Simulation summary

DFT (PBEsol) gives Ga7NSb6 (I-4m2) (on the lattice of Ga7NAs6) (remark: without LO-TO splitting) an ω_max(Γ) of 402 1/cm.

MACE-MPA-0 (machine-learned potential) gives Ti2V2GeSi (P4mm, No. 99) (remark: without LO-TO splitting) an ω_max(Γ) of 363 1/cm.

DFT (r2SCAN) predicts that In3P2 (R-3m) (on the lattice of In3As2) (remark: without LO-TO splitting) has an ω_max(Γ) of 202 1/cm.

DFT (LDA) predicts that SbTe5 (P2/m, No. 10) (under biaxial strain of +2% in the (001) plane) (remark: without LO-TO splitting) has an ω_max(Γ) of 142 1/cm.

PET-MAD-S 1.6 (machine-learned potential) predicts that BaAu3Si (Pm-3m, No. 221) (remark: without LO-TO splitting) has an ω_max(Γ) of 276 1/cm.

MACE-MPA-0 (machine-learned potential) gives Sn7STe6 (R-3m, No. 166) (remark: without LO-TO splitting) an ω_max(Γ) of 178 1/cm.

DFT (LDA) gives cubic TiS2 (remark: without LO-TO splitting) an ω_max(Γ) of 393 1/cm.

hybrid DFT (HSE06) gives KIF2 (P63/mmc) (+3% biaxial strain in the (10-10) plane) (remark: without LO-TO splitting) an ω_max(Γ) of 467 1/cm.

vdW-DF-cx predicts that Al4N3P (P-43m) (remark: without LO-TO splitting) has an ω_max(Γ) of 584 1/cm.

Stillinger-Weber (force field) gives Cd4Hg2S4TeSe (P1) (+1.5% biaxial strain in the (001) plane) (remark: without LO-TO splitting) an ω_max(Γ) of 355 1/cm.

PET-MAD-S 1.6+D3(BJ) (machine-learned potential) gives Na2MgBrClI2 (Immm, No. 71) (remark: without LO-TO splitting) an ω_max(Γ) of 362 1/cm.

DFT (PBEsol) predicts that CaHf2Pt2 (I4/mmm, No. 139) (remark: without LO-TO splitting) has an ω_max(Γ) of 189 1/cm.

PET-OMat-S (machine-learned potential) gives Ba2CuAl (R3m) (remark: without LO-TO splitting) an ω_max(Γ) of 207 1/cm.

hybrid DFT (HSE06) gives Y2B (R-3m, No. 166) (same cell size and shape as Y2C) (remark: without LO-TO splitting) an ω_max(Γ) of 458 1/cm.

EAM (force field) gives PdCo8 (I4/mmm, No. 139) (remark: without LO-TO splitting) an ω_max(Γ) of 270 1/cm.

DFT (PBEsol) gives Na2SnSTe2 (P3m1) (on the lattice of Ag2SnSTe2) (remark: without LO-TO splitting) an ω_max(Γ) of 244 1/cm.

MACE-MPA-0 (machine-learned potential) predicts that B2NP (P3m1, No. 156) (remark: without LO-TO splitting) has an ω_max(Γ) of 731 1/cm.

hybrid DFT (HSE06) gives Li2HgSiSe2Te2 (Fmm2, No. 42) ([010]–[100] shear strain: +3.6%) (remark: without LO-TO splitting) an ω_max(Γ) of 413 1/cm.

DFT (r2SCAN) predicts that Au3Ga2 (P-3m1) (remark: without LO-TO splitting) has an ω_max(Γ) of 175 1/cm.

DFT (PBEsol) gives Li2ScO6I (R-3) (at 8 GPa) (remark: without LO-TO splitting) an ω_max(Γ) of 795 1/cm.

r2SCAN+D3(BJ) gives Lu2S2BrI (Pmm2) (remark: without LO-TO splitting) an ω_max(Γ) of 329 1/cm.

DFT (PBEsol) gives MgMnC2O6 (R-3, No. 148) (remark: without LO-TO splitting) an ω_max(Γ) of 1422 1/cm.

DFT (PBEsol) gives SrCaAuAs (F-43m, No. 216) (remark: without LO-TO splitting) an ω_max(Γ) of 161 1/cm.

DFT (PBEsol) predicts that Ti2Ag3 (C2/m) (remark: without LO-TO splitting) has an ω_max(Γ) of 224 1/cm.

PET-OMat-S+D3(BJ) (machine-learned potential) predicts that CaS3 (Aea2, No. 41) (remark: without LO-TO splitting) has an ω_max(Γ) of 473 1/cm.

DFT (r2SCAN) gives Mg3CaO4 (Pmmm, No. 47) (remark: without LO-TO splitting) an ω_max(Γ) of 610 1/cm.

DFT (r2SCAN) gives monoclinic CaGe2O5 (-2% strain applied along the [010] axis) (remark: without LO-TO splitting) an ω_max(Γ) of 885 1/cm.

MACE-MPA-0 (machine-learned potential) gives TiRhCu2 (I4/mmm) (remark: without LO-TO splitting) an ω_max(Γ) of 260 1/cm.

PBEsol+D4 predicts that rock-salt ZnO (Fm-3m, No. 225) (-1.5% strain along the [111] axis, no transverse cell relaxation) (remark: without LO-TO splitting) has an ω_max(Γ) of 259 1/cm. Measurements on unstrained ZnO (P63mc) find a highest zone-centre phonon of 551.7 cm⁻¹ (single crystal, 10 K, inelastic neutron scattering).

DFT (PBEsol) gives ZnAl2O4 spinel (remark: without LO-TO splitting) an ω_max(Γ) of 751 1/cm. Experiment gives it a highest zone-centre phonon of 758 cm⁻¹ (single crystal, Raman).

DFT (r2SCAN) gives BeCdZn2Se4 (R3m, No. 160) (remark: without LO-TO splitting) an ω_max(Γ) of 527 1/cm.

PET-OMAD-S (machine-learned potential) gives scheelite-type LuVO4 (I41/a) (remark: without LO-TO splitting) an ω_max(Γ) of 779 1/cm. Measurements on it find a highest zone-centre phonon of 830 cm⁻¹ (Raman).